Q: What does PET-OMat-S (machine-learned potential) give for monoclinic WNb3C2 (Cm) (remark: without LO-TO splitting)?
A: The highest optical phonon frequency at Γ is 657 1/cm.

Q: What does rigid-ion Morse (force field) give for tetragonal TiAl2SrO6 (P4/mmm) (remark: without LO-TO splitting)?
A: The highest optical phonon frequency at Γ is 858 1/cm.

Q: What does DFT-PBE give for monoclinic silver diphosphide (P2_1/c) (shear strain of +1.5% between the [001] and [010] directions) (remark: without LO-TO splitting)?
A: The highest optical phonon frequency at Γ is 454 1/cm.

Task: estimate the SevenNet-l3i5+D3(BJ) (machine-learned potential) result for monoclinic Zn3MgSe4 (Cm) (remark: without LO-TO splitting).
Answer: highest optical phonon frequency at Γ 304 1/cm

Q: What does MACE-MPA-0 (machine-learned potential) give for cubic vanadium monocarbide (Fm-3m) (same cell size and shape as NbC) (remark: without LO-TO splitting)?
A: The highest optical phonon frequency at Γ is 50 1/cm.

Task: estimate the MACE-MPA-0 (machine-learned potential) result for cubic Zr3SnGe4 (P-43m) (remark: without LO-TO splitting).
Answer: highest optical phonon frequency at Γ 179 1/cm

Q: What does DFT-PBEsol give for tetragonal BiY2O2 (I4/mmm) (biaxially strained by +1.5% in the (001) plane) (remark: without LO-TO splitting)?
A: The highest optical phonon frequency at Γ is 515 1/cm.

Task: estimate the r2SCAN+rVV10 result for trigonal GaInSe2 (P-3m1) (biaxially strained by +2.4% in the (0001) plane) (remark: without LO-TO splitting).
Answer: highest optical phonon frequency at Γ 262 1/cm

Task: estimate the PET-MAD-S 1.6 (machine-learned potential) result for monoclinic In3Mg3Si2 (Pm) (remark: without LO-TO splitting).
Answer: highest optical phonon frequency at Γ 289 1/cm

Q: What does MACE-MPA-0 (machine-learned potential) give for Al2TaNbO8 (I-4m2) (remark: without LO-TO splitting)?
A: The highest optical phonon frequency at Γ is 908 1/cm.

Task: estimate the PET-OMAD-S (machine-learned potential) result for trigonal TaGaC2 (P3m1) (remark: without LO-TO splitting).
Answer: highest optical phonon frequency at Γ 772 1/cm

Q: What does DFT (LDA) give for tetragonal SnInTe2 (P4/mmm) (+1% (001) biaxial strain, out-of-plane dimension fixed) (remark: without LO-TO splitting)?
A: The highest optical phonon frequency at Γ is 105 1/cm.

Q: What does SevenNet-l3i5 (machine-learned potential) give for monoclinic TiWZr2O8 (Pm) (remark: without LO-TO splitting)?
A: The highest optical phonon frequency at Γ is 726 1/cm.

Q: What does SevenNet-l3i5 (machine-learned potential) give for monoclinic AgCs4F5 (C2/m) (remark: without LO-TO splitting)?
A: The highest optical phonon frequency at Γ is 421 1/cm.

Q: What does rigid-ion Morse (force field) give for trigonal Sn3SrBa2O9 (P-3m1) (remark: without LO-TO splitting)?
A: The highest optical phonon frequency at Γ is 808 1/cm.

Task: estimate the SevenNet-0 (machine-learned potential) result for hexagonal Ru6LiP4 (P-6m2) (remark: doubtful: it relaxed to a cell whose proportions differ from the given one's by over 8%; without LO-TO splitting).
Answer: highest optical phonon frequency at Γ 340 1/cm

Q: What does MACE-MPA-0 (machine-learned potential) give for monoclinic Cd4SSeTe2 (Pm) (under 1 GPa pressure) (remark: without LO-TO splitting)?
A: The highest optical phonon frequency at Γ is 240 1/cm.

Task: estimate the SevenNet-0 (machine-learned potential) result for Sr2F3Cl (R3m) (remark: without LO-TO splitting).
Answer: highest optical phonon frequency at Γ 315 1/cm

Q: What does PET-OMat-S+D3(BJ) (machine-learned potential) give for monoclinic AsTaCl8 (P2) (remark: without LO-TO splitting)?
A: The highest optical phonon frequency at Γ is 393 1/cm.

Task: estimate the PBE+D3(BJ) result for trigonal TeSe (P3_221) (remark: without LO-TO splitting).
Answer: highest optical phonon frequency at Γ 176 1/cm

Task: estimate the PET-MAD-S 1.6 (machine-learned potential) result for trigonal Cu7MgS6Se2 (P3m1) (remark: without LO-TO splitting).
Answer: highest optical phonon frequency at Γ 375 1/cm

Task: estimate the DFT-PBE result for a sheet of WS2 (+1% biaxial strain in its plane) (remark: without LO-TO splitting).
Answer: highest optical phonon frequency at Γ 421 1/cm

Q: What does DFT-PBEsol give for orthorhombic TiHfSr2O6 (Amm2) (remark: without LO-TO splitting)?
A: The highest optical phonon frequency at Γ is 782 1/cm.

Q: What does DFT-PBE give for tetragonal ZnLaSbS (P4/nmm) (remark: without LO-TO splitting)?
A: The highest optical phonon frequency at Γ is 287 1/cm.

Task: estimate the DFT (LDA) result for trigonal SnTiSe4 (P-3m1) (remark: without LO-TO splitting).
Answer: highest optical phonon frequency at Γ 277 1/cm

In the lab, unstrained SrS (Fm-3m) shows a zone-centre TO phonon of 185 cm⁻¹.
Task: estimate the WC result for NaCl-type strontium sulphide (uniaxial [001] strain of +3%) (remark: without LO-TO splitting).
Answer: highest optical phonon frequency at Γ 200 1/cm

Task: estimate the DFT-PBEsol result for trigonal AlIn2SbAs2 (P3m1) (biaxially strained by -0.8% in the (0001) plane) (remark: without LO-TO splitting).
Answer: highest optical phonon frequency at Γ 342 1/cm

Task: estimate the DFT-PBE result for trigonal YGaN2 (P3m1) (remark: without LO-TO splitting).
Answer: highest optical phonon frequency at Γ 606 1/cm

In experiments on InAs (P63mc), the highest zone-centre phonon is 217.2 cm⁻¹ (nanostructure, 78 K, Raman scattering).
Task: estimate the PET-OMAD-S (machine-learned potential) result for wurtzite InAs (P63mc) (-4.5% biaxial strain in the (0001) plane) (remark: without LO-TO splitting).
Answer: highest optical phonon frequency at Γ 226 1/cm

Experimentally, unstrained Cu2O (cuprite, Pn-3m) has a highest zone-centre phonon of 605 cm⁻¹ (single crystal, infrared reflectance with Kramers-Kronig transformation).
Q: What does PBE+D3 give for cuprite (copper(I) oxide) (biaxially strained by +4.5% in the (001) plane) (remark: without LO-TO splitting)?
A: The highest optical phonon frequency at Γ is 627 1/cm.

Task: estimate the MACE-MPA-0+D3(BJ) (machine-learned potential) result for Y2HgZrO6 (P21/c) (remark: without LO-TO splitting).
Answer: highest optical phonon frequency at Γ 671 1/cm

Measurements on unstrained ZnS (F-43m) find a highest zone-centre phonon of 278 cm⁻¹ (at 16 K, by Raman scattering).
Task: estimate the DFT-PBEsol result for cubic zinc sulphide (+2.4% [111] uniaxial strain, lateral dimensions fixed) (remark: without LO-TO splitting).
Answer: highest optical phonon frequency at Γ 271 1/cm